First-principles data

## Rb3Tl3HgCl8 (No. 166)
HSE results
calculated least direct gap: 4.00 eV
calculated band gap with spin-orbit coupling: 3.80 eV
calculated least direct gap with spin-orbit coupling: 3.99 eV

## C16H26O2S2 (No. 2)
r2SCAN+rVV10 results
calculated least direct gap: 3.77 eV

## CsLuZnTe2Se (Cmcm)
r2SCAN+rVV10 results
calculated least direct gap: 1.71 eV
calculated band gap with spin-orbit coupling: 1.54 eV

## SmEuCuS3 (No. 62)
HSE results
remark: 4f levels left out
calculated least direct gap: 1.38 eV

## BaPm2F8 (No. 12)
HSE results
remark: 4f levels left out
calculated least direct gap: 9.24 eV

## Tl3PbZn2F9 (P-3m1)
HSE results
calculated least direct gap: 4.93 eV
calculated band gap with spin-orbit coupling: 4.67 eV
calculated least direct gap with spin-orbit coupling: 4.67 eV

## Ca4GaSb (No. 62)
HSE results
calculated least direct gap: 0.34 eV
calculated band gap with spin-orbit coupling: 0.29 eV
calculated least direct gap with spin-orbit coupling: 0.34 eV

## C5H5AgN2O4 (No. 15)
HSE results
calculated least direct gap: 4.18 eV
calculated band gap with spin-orbit coupling: 3.97 eV

## strontium selenite (No. 11)
HSE results
calculated least direct gap: 5.15 eV
calculated band gap with spin-orbit coupling: 5.15 eV

## GaAlCr2O6 (No. 146)
HSE results
calculated least direct gap: 4.60 eV

## Sr5CrN5 (No. 12)
HSE results
calculated least direct gap: 0.77 eV
calculated band gap with spin-orbit coupling: 0.59 eV

## C22H20F4I2N4O2 (No. 2)
r2SCAN+rVV10 results
calculated least direct gap: 3.50 eV
calculated band gap with spin-orbit coupling: 3.44 eV

## Ti2CoRhAs2 (Pm)
HSE results
calculated least direct gap: 1.47 eV
calculated band gap with spin-orbit coupling: 1.29 eV

## La3AlO6 (Cmc21)
HSE results
calculated least direct gap: 5.85 eV
calculated band gap with spin-orbit coupling: 5.80 eV

## La2WTe6O18 (No. 158)
HSE results
calculated least direct gap: 3.84 eV
calculated band gap with spin-orbit coupling: 3.71 eV
calculated least direct gap with spin-orbit coupling: 3.80 eV

## CsKPdBr4 (Pmmm)
r2SCAN+rVV10 results
calculated least direct gap: 1.47 eV

## Ba3InCl3F6 (No. 176)
HSE results
calculated least direct gap: 5.74 eV
calculated band gap with spin-orbit coupling: 5.72 eV

## NiOF3 (No. 2)
HSE results
calculated least direct gap: 2.33 eV

## Tl2Y2PaSe6 (C2/m)
HSE results
calculated least direct gap: 2.20 eV

## NpTaO4 (No. 13)
HSE results
calculated least direct gap: 2.25 eV

## GaPSe4 (No. 14)
HSE results
calculated least direct gap: 2.21 eV
calculated band gap with spin-orbit coupling: 2.18 eV

## Hf2(AsO4)2(SO4) (Cc)
HSE results
calculated least direct gap: 6.87 eV
calculated band gap with spin-orbit coupling: 6.86 eV
calculated least direct gap with spin-orbit coupling: 6.86 eV

## Y2Mo4O15 (No. 14)
HSE results
calculated least direct gap: 4.86 eV
calculated band gap with spin-orbit coupling: 4.80 eV
lab value: band gap = 3.5 eV (monoclinic, powder, UV-vis diffuse reflectance)

## Na2CaPuO4 (No. 10)
HSE results
calculated least direct gap: 3.52 eV